Simulation summary

[a hybrid's calculation of manganese's light (HSE06 ΔSCF on r2SCAN+U's structure, scaled to measurement)] orthorhombic ZnInBr₃ (space group Pnma, no. 62): Mn²⁺ photoluminescence (PL) energy = 1.89 eV
[r2SCAN] ilmenite-type ZnTiO₃ (space group R-3, no. 148): bulk modulus B0 = 194 GPa
[r2SCAN] monoclinic Sc₉Al₄N₆ (space group C2/m, no. 12): formation enthalpy = -1.50 eV atom⁻¹
[r2SCAN+rVV10] rhombohedral Li₄ThBi₂Te (space group R-3m, no. 166): theoretical E_gap = 0.89 eV
[r2SCAN] W3Ni4Pt2 (space group Cmcm): V/N = 13.2 Å³/atom
[HSE06] monoclinic SrMgB₂O₅ (space group P2₁/c, no. 14): theoretical minimum direct band gap = 7.22 eV
[r2SCAN+rVV10] monoclinic Rb₃BaGd₂Lu₂O₇N (space group Cm, no. 8): bulk modulus B0 = 97 GPa
[r2SCAN+rVV10] monoclinic CsNb₃O₆ (space group Cm, no. 8): V/N = 17.4 Å³/atom
[r2SCAN] monoclinic Ti₂AgC (space group P2₁/m, no. 11): shear modulus of elasticity = 52 GPa, Young's modulus E = 140 GPa
[r2SCAN] cubic Ba₄Ta₆O₁₉ (space group I23, no. 197), face: (1 0 0): E_surf of the energetically most favourable (100) termination = 0.75 J m-2
[r2SCAN] cubic InSi₂₃ (space group Pm-3n, no. 223), (111) face (remark: on the Si side of (111), next to Si): r2SCAN N₂(g) dissociative chemisorption barrier = 1.85 eV
[r2SCAN+U] Cu(NO3)2 (space group Cmc21): largest local moment = 0.70 μ_B, saturation magnetisation μ_0M_s = 0.00 T, energy of the lowest non-ferromagnetic order relative to the ferromagnetic state = -14 meV per magnetic atom
[r2SCAN+rVV10] K4AgBiTe (space group R3m): V/N = 42.5 Å³/atom
[r2SCAN] tetragonal EuAl₄ (space group I4/mmm, no. 139): density ρ = 4.10 g/cm^3, decomposition energy (negative if stable) = -14 meV atom⁻¹, crystal binding energy relative to isolated atoms = 3.63 eV atom⁻¹, DOS at EF = 0.31 per eV per atom; vs experimental value: density 3.997 g/cm³ (X-ray density)
[r2SCAN+rVV10] RbNdMo2O8 (space group Pbcn): bulk modulus B0 = 38 GPa
[HSE06] X2-Y₂SiO₅ (space group C2/c, no. 15): theoretical E_gap = 6.48 eV; vs experimental value: optical gap 6.69 eV (8 K)
[r2SCAN] tetragonal NaHf₂Ta₂Al₁₃Si (space group P4/nmm, no. 129): shear modulus of elasticity = 80 GPa, Young's modulus E = 190 GPa
[r2SCAN] orthorhombic TiSn₂ (space group Fddd, no. 70): density ρ = 7.04 g/cm^3, decomposition energy (negative if stable) = 42 meV atom⁻¹, crystal binding energy relative to isolated atoms = 3.95 eV atom⁻¹, DOS at EF = 0.67 per eV per atom
[r2SCAN] BaPdAl (space group P213): density ρ = 5.40 g/cm^3, crystal binding energy relative to isolated atoms = 3.89 eV atom⁻¹, DOS at EF = 0.644 per eV per atom
[r2SCAN] monoclinic SrCa₃Hf₄O₁₂ (space group Pm, no. 6): V/N = 12.9 Å³/atom
[r2SCAN] orthorhombic Ni₁₆CuGa₇Al₈ (space group Cmm2, no. 35), (001) face, slab: large: adsorption energy E_ads of H at the r2SCAN level = -0.57 eV, adsorption energy E_ads of Cl at the r2SCAN level = -1.18 eV, r2SCAN-calculated ΔΔE_ads(H − Cl) = 0.61 eV
[r2SCAN] triclinic Mo₂Sb₂O₁₁ (space group P-1, no. 2): shear modulus of elasticity = 69 GPa, Young's modulus E = 161 GPa
[HSE06+D3] monoclinic Mn₁₆O₄₈ICl₁₅ (space group Pm, no. 6): V/N = 17.9 Å³/atom
[RPBE] orthorhombic NiP₂ (space group Pnnm, no. 58), (101) face, slab: large: COOH adsorption energy using the revised PBE functional of Hammer, Hansen and Nørskov = -0.26 eV, HCOO adsorption energy using the revised PBE functional of Hammer, Hansen and Nørskov = -0.33 eV, ΔE_COOH* − ΔE_HCOO* calculated with RPBE = 0.07 eV